Formula; Symmetry; Case; Functional; Remark; Result; experiment
CaGaAlSe2S2; P2_1; -0.8% (010) biaxial strain; DFT-r2SCAN; -; "unit-cell edge length a 6.915 Å; length of lattice vector c 6.921 Å; density 3.515 g/cc; average nearest-neighbor distance 2.372 Å; d_max from Ga to its first coordination shell 2.423 Å"; -
ordered Ga0.4Al0.6N; R3m; -1.2% (0001) biaxial strain; DFT-r2SCAN; -; "unit-cell edge length a 3.090 Å; length of lattice vector c 38.49 Å; density 4.546 g/cc; average nearest-neighbor distance 1.890 Å; shortest N–neighbor distance in the first coordination shell 1.878 Å; d_max from N to its first coordination shell 1.957 Å"; -
Sr6AsN; C2/m; uniaxial [100] strain of -3%; DFT-r2SCAN; -; "unit-cell edge length a 7.148 Å; unit-cell edge length b 13.11 Å; length of lattice vector c 7.120 Å; density 3.200 g/cc; average nearest-neighbor distance 2.711 Å; shortest N–neighbor distance in the first coordination shell 2.634 Å"; -
ordered Sn2.5Ge0.5Si2C; Cm; +1% (001) biaxial strain; DFT-r2SCAN; -; "unit-cell edge length a 6.940 Å; unit-cell edge length b 11.88 Å; length of lattice vector c 6.851 Å; density 5.017 g/cc; average nearest-neighbor distance 2.184 Å; shortest Ge–neighbor distance in the first coordination shell 2.138 Å"; -
TiMoSi2; Pmn21; -; DFT-r2SCAN; -; "unit-cell edge length a 3.942 Å; unit-cell edge length b 6.045 Å; length of lattice vector c 4.835 Å; density 5.765 g/cc; average nearest-neighbor distance 2.508 Å"; -
4H-SnS2; -; pressurized to 3 GPa; r²SCAN+D3(BJ); -; "unit-cell edge length a 3.620 Å; length of lattice vector c 11.25 Å; density 4.754 g/cc; average nearest-neighbor distance 2.550 Å; shortest Sn–neighbor distance in the first coordination shell 2.549 Å; d_max from Sn to its first coordination shell 2.552 Å"; "SnS2 (4-layer polytype, P63mc) at ambient pressure: a = 3.647, c = 11.811 Å; SnS2 (P-3m1) at ambient pressure: density 4.5 g/cm³ (288 to 298 K)"
BaAg2SnS2Se2; C2; +1% (001) biaxial strain; DFT-HSE06; -; "unit-cell edge length a 11.00 Å; unit-cell edge length b 7.514 Å; length of lattice vector c 6.986 Å; density 5.221 g/cc; average nearest-neighbor distance 2.576 Å; shortest Ag–neighbor distance in the first coordination shell 2.466 Å"; -
Sn2S3Se; P-3m1; -; r²SCAN+D3(BJ); -; "unit-cell edge length a 7.398 Å; length of lattice vector c 6.043 Å; density 4.783 g/cc; average nearest-neighbor distance 2.596 Å; average nearest-neighbor distance around Se (CN = 3) 2.678 Å"; -
Pd2AuZn3; P4/mmm; pressurized to 10 GPa; DFT-r2SCAN; -; "unit-cell edge length a 2.897 Å; length of lattice vector c 9.796 Å; density 12.24 g/cc; average nearest-neighbor distance 2.603 Å; shortest Au–neighbor distance in the first coordination shell 2.689 Å; d_max from Au to its first coordination shell 2.897 Å"; -
Hf2ZrNb6Mo3; Cmmm; -; DFT-PBEsol; doubtful: the k-mesh, or the interpolation on it, may be too coarse; "unit-cell edge length a 4.552 Å; unit-cell edge length b 13.69 Å"; -
W2RuPt; Cmmm; -; DFT-r2SCAN; -; "unit-cell edge length a 5.513 Å; unit-cell edge length b 7.858 Å; length of lattice vector c 2.762 Å; density 18.42 g/cc; average nearest-neighbor distance 2.757 Å"; -
Zr3NbPd2; P4/mmm; -; DFT-PBEsol; -; "unit-cell edge length a 3.370 Å; length of lattice vector c 9.770 Å; density 8.671 g/cc; average nearest-neighbor distance 2.866 Å"; -
ordered In0.125Ga0.375Al0.5N; P3m1; -; DFT-r2SCAN; -; "unit-cell edge length a 3.182 Å; length of lattice vector c 20.77 Å; density 4.961 g/cc; average nearest-neighbor distance 1.917 Å"; -
Ba2CaZn3O3S3; R3; -4.5% (0001) biaxial strain; DFT-r2SCAN; -; "unit-cell edge length a 6.507 Å; length of lattice vector c 18.52 Å; density 4.805 g/cc; average nearest-neighbor distance 2.132 Å; shortest Ba–neighbor distance in the first coordination shell 2.478 Å; d_max from Ba to its first coordination shell 2.484 Å"; -
BaHfV2O8; P-3m1; -; DFT-HSE06; -; "unit-cell edge length a 5.613 Å; length of lattice vector c 7.316 Å; density 4.539 g/cc; average nearest-neighbor distance 1.810 Å"; -
NbRuIrCo; Pmmm; -; DFT-r2SCAN; -; "unit-cell edge length a 3.767 Å; unit-cell edge length b 3.796 Å; length of lattice vector c 3.856 Å; density 13.40 g/cc; average nearest-neighbor distance 2.674 Å"; -